First-principles data

compound; space group; system; functional; remark; result; measured
AgSF6; Fm-3m, #225; -; rSCAN; doubtful: it includes the strain energy of another functional's geometry; E_f -1.43 eV atom⁻¹; -
BiSb3; R-3m; -; HISS; -; volume per atom 32.9 Å³ per atom; -
MgSe2; R-3m, #166; -; r2SCAN meta-GGA; without LO-TO splitting; ω_max(Γ) 285 cm-1; -
ZnHgPb2O6; R3, #146; -; r2SCAN50; -; volume per atom 12.5 Å³ per atom; -
Mn3AgN; P-4m2, #115; -; HSE06 hybrid DFT; -; volume per atom 14.1 Å³ per atom; Mn3AgN (Pm-3m): volume = 12.99 Å³/atom (diffraction)
Y2AgAuS4; Pm, #6; -; r2SCAN meta-GGA; doubtful; electron band mass 0.36 m_0; -
NbRu2Pt; P4/mmm, #123; +1.12% [100]/[001] shear strain; LAK; -; "electronic density of states near the Fermi level (within about 0.2 eV) 0.715 states/eV per atom; mean Fermi speed 4.776 10⁵ m/s; strain energy Es 1.144 meV per atom; τ_shear 2.176 GPa"; -
Pb2Zn2Se3Te; R3m; on the lattice of Cd2Zn2Se3Te; r2SCAN meta-GGA; -; "mean nearest-neighbour distance 2.560 Å; mean Pb-site bond distance (CN = 4) 2.786 Å"; -
CaSc2Au3; P4/mmm, #123; -; r2SCAN meta-GGA; "doubtful; without LO-TO splitting"; ω_max(Γ) 232 cm-1; -
Mg4InNbO8; F-43m, #216; -; LAK; doubtful; electron band mass 4.94 m_0; -
YHfAg4; Cmmm; -; PET-OMat-S (machine-learned potential); -; "G_VRH 30.23 GPa; isotropic Young's modulus in the Voigt–Reuss–Hill (VRH) scheme 81.51 GPa; isotropic Poisson ratio (VRH) 0.348; polycrystalline longitudinal elastic wave velocity vl 3.679 km s⁻¹; aggregate shear-wave velocity VS 1.775 km s⁻¹; ΘD (elastic) 218.3 K"; -
Sn2SiS2Se4; P3m1, #156; at 2 gigapascals; PET-OMat-S+D3(BJ) (machine-learned potential); -; volume per atom 21.7 Å³ per atom; -